DFT results

- Cs3Mn2Br8 (space group R-3m): DFT-HSE06 calculated energy gap 0.00 eV
- YNpBr6 (space group C2): DFT-HSE06 calculated energy gap 3.34 eV
- KCuF4 (space group P21/c): DFT-HSE06 calculated energy gap 3.57 eV
- C8H9N5O2S (space group P-1): r²SCAN+rVV10 calculated energy gap 3.81 eV
- C8H6CaO5 (space group P21/c): DFT-HSE06 calculated energy gap 4.83 eV
- Ti2Pt2InSb (space group I-42d): DFT-HSE06 calculated energy gap 1.28 eV
- Ag2CuMnF8 (space group I-4m2): r²SCAN+U calculated energy gap 0.00 eV
- BaAlV2O8 (space group P-3m1): DFT-r2SCAN calculated energy gap 0.00 eV
- LiF3 (space group R-3m): DFT-HSE06 calculated energy gap 4.03 eV
- NaPaF5 (space group C2/c): DFT-HSE06 calculated energy gap 3.51 eV
- ordered BaAgAs0.5P0.5 (space group P-6m2): DFT-HSE06 calculated energy gap 0.79 eV
- Ba2YHO3 (space group P4/nmm): DFT-HSE06 calculated energy gap 4.58 eV
- Rb3Co(CN)6 (space group P21/c): DFT-HSE06 calculated energy gap 6.87 eV
- K2NaAgF6 (space group Fm-3m): DFT-HSE06 calculated energy gap 2.86 eV
- pyrochlore cadmium osmate: DFT-HSE06 calculated energy gap 1.58 eV; vs experiment: band gap = 0.08 eV (pyrochlore, resistivity)
- RhS2O6F2 (space group P-1): DFT-HSE06 calculated energy gap 3.38 eV